Computed values

Task: estimate the r²SCAN result for K<sub>2</sub>Li<sub>4</sub>AsSb (space group Pmm2, no. 25).
Answer: m<sub>h</sub>* (harmonic average over directions) 0.412 m_0

Task: estimate the r²SCAN+D3(BJ) result for Cu<sub>2</sub>ZnBr<sub>4</sub> (space group I-42m, no. 121).
Answer: electron effective mass 0.27 m_0

Task: estimate the PBEsol result for Zn<sub>3</sub>HgSe<sub>4</sub> (space group Cm, no. 8).
Answer: electron effective mass 0.05 m_0

Task: estimate the r²SCAN result for Au<sub>2</sub>Ag<sub>3</sub> (space group R-3m, no. 166).
Answer: cell volume per atom 17.3 Å³ per atom

Q: What does CHGNet 0.3.0 (machine-learned potential) give for GeC (space group P-6m2) (-3% biaxial strain in the (0001) plane) (remark: without LO-TO splitting)?
A: The highest Γ-point phonon frequency is 952 cm⁻¹.

Task: estimate the HSE06+D3(BJ) result for TaSnSe<sub>4</sub> (space group P2/m, no. 10).
Answer: cell volume per atom 23.3 Å³ per atom

Q: What does RPA@r²SCAN give for TiW<sub>4</sub> (space group I4/m, no. 87)?
A: The formation energy from the elements is -0.04 eV atom⁻¹.

Task: estimate the AM05 result for Ag<sub>2</sub>MgGeTe<sub>4</sub> (space group I-4, no. 82) (remark: doubtful: the gap is so narrow that the bands may be inverted).
Answer: electron effective mass 0.04 m_0

Q: What does MACE-MPA-0 (machine-learned potential) give for LaInS2 (space group P63/mmc)?
A: The elastic modulus C<sub>44</sub> is 11.76 GPa, the Poisson's ratio (Voigt–Reuss–Hill average) is 0.266, the longitudinal wave speed c<sub>L</sub> in a polycrystal is 3.373 km/s, the shear sound speed (polycrystalline) is 1.904 km/s and the θ<sub>D</sub> from the mean sound velocity is 203.5 K.

Q: What does vdW-DF3-opt1 give for dolomite CaMgC<sub>2</sub>O<sub>6</sub> (space group R-3, no. 148) (+0.5% uniaxial strain parallel to [0001])?
A: The strain energy E<sub>s</sub> is 0.046 meV/atom and the uniaxial tensile stress (negative in compression) is 0.428 GPa.

Q: What does SCAN give for Y<sub>4</sub>PSb<sub>3</sub> (space group Cmmm, no. 65) (at the lattice parameters of Sc<sub>4</sub>PSb<sub>3</sub>)?
A: The computed bandgap is 0.00 eV.

Q: What does WC give for Nb<sub>2</sub>Ga (space group I4/mmm, no. 139)?
A: The formation energy from the elements is -0.22 eV atom⁻¹.

Task: estimate the rMS-RPBEl result for Ta<sub>3</sub>In (space group P4/mmm, no. 123) (+0.8% uniaxial strain parallel to [001]).
Answer: DOS within ~0.2 eV of E<sub>F</sub> 0.534 states/eV per atom, mean carrier speed at the Fermi energy 3.845 10⁵ m/s, strain energy E<sub>s</sub> 0.433 meV/atom and uniaxial tensile stress (negative in compression) 1.100 GPa

Task: estimate the optB86b-vdW result for NiCu<sub>2</sub>In<sub>4</sub> (space group R-3m, no. 166) (remark: doubtful: it includes the strain energy of another functional's geometry).
Answer: formation energy from the elements 0.02 eV atom⁻¹

Task: estimate the evGW0@PBEsol result for AuGaSe2 (space group C2) (on the lattice of AuInSe2).
Answer: computed smallest valence-to-conduction band gap at the same k-point 1.291 eV

Task: estimate the r²SCAN result for beta-PtO<sub>2</sub> (space group Pnnm, no. 58) (-4.5% uniaxial strain parallel to [001]).
Answer: strain energy E<sub>s</sub> 25.72 meV/atom and uniaxial tensile stress (negative in compression) -16.18 GPa

Task: estimate the rVV10 result for Bi<sub>3</sub>AsSe<sub>3</sub>Te<sub>3</sub> (space group R3m, no. 160).
Answer: cell volume per atom 31.3 Å³ per atom

Q: What does LDA give for CsBiS2 (space group R3m) (on the lattice of TlBiS2)?
A: The computed bandgap is 0.92 eV.
In the lab, unstrained CsBiS2 (β, CsSbS2 type, P21/c) shows a band gap of 1.43 eV.

Q: What does TPSS give for Ca2Al4Se3S5 (space group P1) (remark: doubtful: it includes the strain energy of another functional's geometry)?
A: The formation energy from the elements is -1.40 eV atom⁻¹.

Q: What does LDA give for HfIrGa (space group F-43m)?
A: The DOS within ~0.2 eV of E<sub>F</sub> is 1.597 states/eV per atom and the mean carrier speed at the Fermi energy is 2.340 10⁵ m/s.

Task: estimate the PBEsol+D3(BJ) result for Sn<sub>2</sub>GeSi (space group P-6m2, no. 187).
Answer: cell volume per atom 26.9 Å³ per atom

Task: estimate the PBEsol result for rock-salt SrSe (space group Fm-3m) (remark: without LO-TO splitting).
Answer: highest Γ-point phonon frequency 137 cm⁻¹
Experiment gives SrSe (Fm-3m) a zone-centre TO phonon of 141 cm⁻¹.

Task: estimate the r²SCAN result for AgBiO<sub>2</sub> (space group R-3m, no. 166).
Answer: highest zone-center phonon frequency of the computed cell 551.4 cm⁻¹

Q: What does SOGGA give for BaSi<sub>2</sub> (space group P4<sub>3</sub>32, no. 212) (under biaxial strain of +1.2% in the (001) plane) (remark: without LO-TO splitting)?
A: The highest Γ-point phonon frequency is 378 cm⁻¹.
Experimentally, BaSi2 (orthorhombic, Pnma) has a highest zone-centre phonon of 486 cm⁻¹ (film, Raman microscopy).